When a two-dimensional (2D) nanosheet of ordered In<sub>0.5</sub>Ga<sub>0.5</sub>Se (180°-twisted bilayer, Se-on-In stacking) is calculated with PBE+D3(BJ), the calculated VBM–CBM gap is 1.04 eV. When a two-dimensional (2D) nanosheet of NbNBr (180°-twisted bilayer, Br-on-N stacking) is calculated with PBE+D3(BJ), the calculated VBM–CBM gap is 0.00 eV. We ran PBEsol0 on WSeS (space group P-3m1) ((2+2) SL) and found that its calculated VBM–CBM gap is 1.89 eV. When WSeS (P3m1) is measured, the optical gap is 1.84 eV (film, 1 layer, photoluminescence band centre). When ScInGa<sub>2</sub>O<sub>6</sub> (space group P-6m2) ((2+2) SL) is calculated with DFT-HSE06, the calculated VBM–CBM gap is 3.62 eV.